First-principles data

| Crystal | Symmetry | Functional | Result | lab value |
|---|---|---|---|---|
| Y$_{2}$NiPt | No. 38 | r²SCAN | average volume per atom 21.2 Å³ per atom | - |
| Ta3Ni4Rh2Ga3 | I4/mmm | r²SCAN | shear modulus G 69 GPa; Young's modulus 189 GPa | - |
| Pu$_{3}$Ru | No. 62 | GGA-PBE | average volume per atom 24.9 Å³ per atom | - |
| Pt$_{2}$SnS$_{6}$ | No. 162 | r²SCAN+rVV10 | formation enthalpy -0.49 eV per atom | - |
| RaSrHf$_{2}$O$_{6}$ | No. 65 | r²SCAN | density ρ 8.83 g cm⁻³; energy relative to competing phases 16 meV/atom; cohesive energy E$_{c}$ 6.90 eV per atom | - |
| Li$_{3}$Hg | No. 191 | r²SCAN | magnetic moment 0.04 Bohr magnetons per atom | - |
| CsTl$_{4}$I$_{5}$ | No. 166 | GGA-PBE | average volume per atom 43.2 Å³ per atom | - |
| MnZnSi$_{2}$As$_{4}$ | No. 26 | r²SCAN | theoretical bandgap energy 0.71 eV | - |
| HfN$_{2}$ | No. 194 | an optimally tuned hybrid (PBE-based, with a spin-orbit correction) | theoretical band gap indirectness (E$_{dir}$ − E$_{g}$) from the optimally tuned hybrid 0.02 eV | - |
| Ti$_{3}$Mo$_{2}$Mn$_{10}$Al$_{5}$ | No. 12 | r²SCAN | density ρ 5.91 g cm⁻³; energy relative to competing phases 17 meV/atom; cohesive energy E$_{c}$ 4.02 eV per atom; N(E$_{F}$) 0.78 per eV per atom | - |
| K2HfCl6 | I4/m | HSEsol | theoretical bandgap energy 5.56 eV | - |
| SrCo3O6 | C2/m | r²SCAN+U | average volume per atom 11.9 Å³ per atom | - |
| NiIBr | P63mc | r²SCAN+rVV10 | formation enthalpy -0.49 eV per atom | - |
| montroydite (HgO) | Pnma | DD-RSH-CAM with spin-orbit coupling | theoretical bandgap energy 3.79 eV | band gap 1.9 eV (powder) |
| La(OH)3·H2O | Pm | r²SCAN+D4 | magnetic moment 0.00 Bohr magnetons per atom | - |
| LaNiZn | No. 189 | GGA-PBE | average volume per atom 20.1 Å³ per atom | - |
| RbNb$_{2}$O$_{4}$ | No. 36 | GGA-PBEsol | density ρ 5.28 g cm⁻³; N(E$_{F}$) 0.52 per eV per atom | - |
| LiOsWO$_{6}$ | No. 60 | HSE06+D3 | average volume per atom 10.6 Å³ per atom | - |
| Cu$_{5}$Fe$_{3}$S$_{6}$Cl$_{2}$ | No. 115 | r²SCAN | magnetic moment 0.00 Bohr magnetons per atom | - |
| NiTi$_{4}$S$_{8}$ | No. 216 | r²SCAN | formation enthalpy -1.41 eV per atom | - |
| CrGa | No. 227 | HSE06+D3 | theoretical bandgap energy 0.00 eV | - |
| NiAlF$_{6}$ | No. 2 | r²SCAN+U | average volume per atom 10.6 Å³ per atom | - |
| RbCuCoF$_{7}$ | No. 4 | r²SCAN+U | largest local moment 3.04 Bohr magnetons; saturation magnetisation μ_0M_s 0.17 T | - |
| MnRhAl$_{2}$ | No. 139 | r²SCAN | density ρ 6.44 g cm⁻³; energy relative to competing phases 53 meV/atom; cohesive energy E$_{c}$ 4.66 eV per atom; N(E$_{F}$) 0.39 per eV per atom | - |